Calculated properties

antiperovskite Sr3SbN in Pm-3m by DD-RSH-CAM with spin-orbit coupling → computed electronic band gap 0.99 eV; vs experiment: optical gap 1.15 eV (at an unstated temperature, by diffuse reflectance, on a powder)
ZnNiY in P6_3/mmc by r²SCAN → volume 18.3 Å³ per atom